L12 PdCu3 (Pm-3m); r2SCAN meta-GGA; average volume per atom: 12.4 Å^3/atom; vs experiment: volume 12.56 Å³/atom (diffraction)
Ca2TaSnO6 (calcium tantalum tin oxide) (#123); SevenNet-l3i5 (machine-learned potential); VRH shear modulus G: 54.96 GPa; VRH Young's modulus: 145.1 GPa; stiffness matrix element C11: 204.6 GPa; stiffness matrix element C12: 128.4 GPa; stiffness matrix element C13: 60.52 GPa; stiffness matrix element C33: 304.6 GPa
Au2ZnSnTe4 (gold zinc tin telluride) (#121); DFT (PBEsol); average volume per atom: 30.9 Å^3/atom
LaSb2FeO6 (R3); PET-OMat-S (machine-learned potential) (remark: doubtful: it relaxed to a cell whose proportions differ from the given one's by over 8%); VRH shear modulus G: 18.50 GPa; VRH Young's modulus: 50.43 GPa; stiffness matrix element C11: 115.5 GPa; stiffness matrix element C12: 70.65 GPa; stiffness matrix element C13: 38.00 GPa; stiffness matrix element C33: 66.73 GPa
4H-carborundum, at 10 GPa; DFT (PBEsol); a: 3.034 angstrom; lattice parameter c: 9.929 angstrom; mass per unit volume: 3.364 g/cm³; avg. NN distance rNN: 1.858 angstrom; shortest bond length from Si to its first coordination sphere: 1.856 angstrom; maximum distance from Si to its first-shell neighbors: 1.867 angstrom; vs experiment: SiC (4H, P63mc) at ambient pressure: a = 3.08 Å (may contain about 1 at% Al, X-ray diffraction), density 3.22 g/cm³ (298 K, from lattice parameters)
rorisite (CaFCl) (#129); DFT (PBE) (remark: without LO-TO splitting); top zone-centre optical mode: 327 cm⁻¹
cristobalite-type boron arsenate, biaxial ε∥ = -3%, (001) plane; DFT (PBEsol); average volume per atom: 11.2 Å^3/atom; vs experiment: unstrained BAsO4 (I-4): volume 11.26 Å³/atom (diffraction)
wurtzite gallium monophosphide (#186); GFN1-xTB (tight binding); VRH shear modulus G: 38.69 GPa; VRH Young's modulus: 97.82 GPa; stiffness matrix element C11: 125.6 GPa; stiffness matrix element C12: 46.58 GPa; stiffness matrix element C13: 32.86 GPa; stiffness matrix element C33: 146.4 GPa; vs experiment: GaP (F-43m): shear modulus 55.3 GPa (isotropic average of measured elastic constants); GaP (zincblende, F-43m): Young's modulus 142.9 GPa (isotropic polycrystal average)
GeHf5N8 (#216); DFT (PBEsol); average electron effective mass: 0.59 m_e
lithium zinc phosphide (#216), +2.25% uniaxial strain parallel to [110]; SCAN; average electron effective mass: 0.33 m_e
Na5LiS6 (sodium lithium sulfide) (#38), at 2 GPa; PET-OMat-S+D3(BJ) (machine-learned potential); average volume per atom: 19.3 Å^3/atom
Ta2VTiSi4 (tantalum vanadium titanium silicide) (#25), +6.75% [010]/[001] shear strain; WC; electronic density of states near the Fermi level (within about 0.2 eV): 0.491 states/eV per atom
Zn-Zr compound ZnZr2 (#139); DFT (PBE); electronic density of states near the Fermi level (within about 0.2 eV): 1.092 states/eV per atom; ⟨vF⟩: 3.169 10⁵ m/s
B2NP (R3m), +1.6% biaxial strain in the (11-20) plane, other dimensions held; GFN1-xTB (tight binding); frequency of the lowest Γ-point optical mode (negative values denote imaginary frequencies): 284.5 cm⁻¹
Ta2NbCo9 (P-3m1), +3% uniaxial strain along [11-20]; r2SCAN meta-GGA; electronic density of states near the Fermi level (within about 0.4 eV): 0.867 states/eV per atom; strain energy per atom: 11.66 meV atom⁻¹; uniaxial tensile stress (negative in compression): 10.41 GPa
ordered Ga1.5Al0.5O3 (#8); DFT (PBE); average volume per atom: 10.7 Å^3/atom
In3Ga3P5As (#156); PET-MAD-S 1.6 (machine-learned potential); average volume per atom: 23.4 Å^3/atom
ordered GaSe0.75S0.25, two-dimensional structure; DFT (PBEsol) (remark: doubtful); harmonic mean of the directional hole effective masses: 3.091 m_e
MgScYO4 (magnesium scandium yttrium oxide) (#39), at 6 GPa; r2SCAN meta-GGA; average volume per atom: 11.2 Å^3/atom
Na2CrO3 (sodium chromium oxide) (#70); PBE+U; magnetization M: 0.00 Bohr magnetons per atom
MnFe2Ni5 (C222); DFT-LDA (remark: doubtful: it includes the strain energy of another functional's geometry); ΔHf: 0.04 eV/atom
Mn-Fe-Pt compound MnFePt6 (#123); DFT (PBEsol) (remark: doubtful: it includes the strain energy of another functional's geometry); ΔHf: -0.22 eV/atom
CuAu-ordered Ga0.5Al0.5N; HSE06@PBE; calculated band gap: 3.93 eV
Sb2SeTe2, two-dimensional structure; r2SCAN meta-GGA (remark: without LO-TO splitting); top zone-centre optical mode: 185 cm⁻¹
alpha-zirconium (#194), biaxial ε∥ = -1.2%, (0001) plane; DFT-LDA; electronic density of states near the Fermi level (within about 0.2 eV): 1.064 states/eV per atom; ⟨vF⟩: 3.404 10⁵ m/s; strain energy per atom: 2.583 meV atom⁻¹; average in-plane stress (tensile positive): -1.557 GPa
rock-salt indium mononitride (#225); DFT (PBE) (remark: doubtful); electronic density of states near the Fermi level (within about 0.4 eV): 0.039 states/eV per atom
ordered Hf0.5Zr0.5O2 (#7), biaxial ε∥ = -1.6%, (001) plane; DFT (PBE) (remark: doubtful); average electron effective mass: 1.81 m_e
InGaAsSb (#25); DFT (PBEsol); average volume per atom: 28.4 Å^3/atom
MgPbO2 (P4mm); vdW-DF-C09; calculated band gap: 1.84 eV
18R-zinc(II) sulfide, R3m configuration 1 prior to optimization; DFT (PBE); a: 3.849 angstrom; lattice parameter c: 56.64 angstrom; mass per unit volume: 4.007 g/cm³; avg. NN distance rNN: 2.358 angstrom; shortest interatomic distance involving Zn: 2.357 angstrom; vs experiment: a = 3.82, c = 65.52 Å (21R); ZnS (wurtzite 2H, P63mc): density 4.09 g/cm³ (X-ray density)
Al2Ga2P3As (#6), at 0.5 GPa; GW (G0W0 from PBE); calculated band gap: 1.91 eV
rutile-type cobalt difluoride, biaxial ε∥ = -2.4%, (001) plane; DFT (PBE); average volume per atom: 11.7 Å^3/atom; vs experiment: unstrained CoF2 (P42/mnm): volume 11.68 Å³/atom (diffraction)